DFT results

Q: What does HSE06 hybrid DFT give for chalcopyrite Ga₀.₅Al₀.₅As?
A: The calculated Eg is 2.08 eV.

Q: What does HSE06 hybrid DFT give for triclinic K₅NaLiAl₃Ge₂O₁₂ (P1, triclinic)?
A: The calculated Eg is 4.84 eV.

Q: What does HSE06 hybrid DFT give for wurtz-stannite copper zinc silicon sulfide?
A: The calculated Eg is 2.64 eV.
Experimentally, it has a band gap of 2.99 eV (wurtz-stannite, indirect, E perpendicular to c, extrapolated to 0 K).

Q: What does r2SCAN meta-GGA give for tetragonal CuAu₂TaS₄ (P4̄2m, tetragonal)?
A: The calculated Eg is 0.88 eV.

Q: What does HSE06 hybrid DFT give for orthorhombic ZnBeO₂ (Pca2₁, orthorhombic)?
A: The calculated Eg is 4.70 eV.

Task: estimate the HSE06 hybrid DFT result for orthorhombic palladium disulfide (Pbca, orthorhombic).
Answer: calculated Eg 1.22 eV

Task: estimate the HSE06 hybrid DFT result for vacancy-ordered double perovskite cesium tellurium iodide.
Answer: calculated Eg 1.92 eV
Experiment gives it an optical gap of 1.59 eV (approximate, UV-visible diffuse reflectance).

Q: What does r2SCAN+U+rVV10 give for trigonal Cr₉Si₂O₁₅(CH₃)₂(BO₃) (P3̄, trigonal)?
A: The calculated Eg is 2.91 eV.

Q: What does HSE06 hybrid DFT give for monoclinic LiTi₂N₃ (C2/m, monoclinic)?
A: The calculated Eg is 0.60 eV.

Q: What does r2SCANh give for Ca16Ti15TeO48 (P1)?
A: The calculated Eg is 1.83 eV.

Task: estimate the HSE06 hybrid DFT result for LiSb3O8 (Immm).
Answer: calculated Eg 2.36 eV

Q: What does HSE06 hybrid DFT give for wulfenite (lead molybdate)?
A: The calculated Eg is 3.75 eV.

Q: What does HSE06 hybrid DFT give for tetragonal CuMgBeAlS₄ (I4̄, tetragonal)?
A: The calculated Eg is 3.50 eV.

Q: What does r2SCAN meta-GGA give for orthorhombic Ba₂Sr₄Y₃W₆N₁₈ (Immm, orthorhombic)?
A: The calculated Eg is 0.00 eV.

Q: What does r2SCAN meta-GGA give for tetragonal ordered Mg₀.₅Zn₀.₅O (P4/mmm, tetragonal)?
A: The calculated Eg is 2.29 eV.
As measured, Mg0.5Zn0.5O (alloy, P63mc) has a band gap of 4.5 eV (film).

Q: What does HSE06 hybrid DFT give for monoclinic lanthanum borate (C2/c, monoclinic)?
A: The calculated Eg is 6.61 eV.

Task: estimate the HSE06 hybrid DFT result for rhombohedral Mg₂InTaO₆ (R3, rhombohedral).
Answer: calculated Eg 5.52 eV

Task: estimate the HSE06+D3 result for rhombohedral ThTi₆S₁₄ (R3̄, rhombohedral).
Answer: calculated Eg 1.09 eV

Q: What does HSE06 hybrid DFT give for LiHCO3 (P21)?
A: The calculated Eg is 7.90 eV.

Q: What does HSE06 hybrid DFT give for monoclinic MgNb₂O₄ (Cc, monoclinic)?
A: The calculated Eg is 2.18 eV.

Task: estimate the HSE06 hybrid DFT result for antifluorite potassium selenide (Fm3̄m, cubic).
Answer: calculated Eg 2.98 eV

Task: estimate the HSE06+D3 result for monoclinic Cd₅Zn(OH)S₅Cl (Pm, monoclinic).
Answer: calculated Eg 2.41 eV

Q: What does HSE06 hybrid DFT give for monoclinic Ba₂SrBeO₄ (P2₁/m, monoclinic)?
A: The calculated Eg is 3.83 eV.

Q: What does r2SCAN meta-GGA give for tetragonal Ba₄Lu₂ScHO₇I₂ (I4mm, tetragonal)?
A: The calculated Eg is 3.66 eV.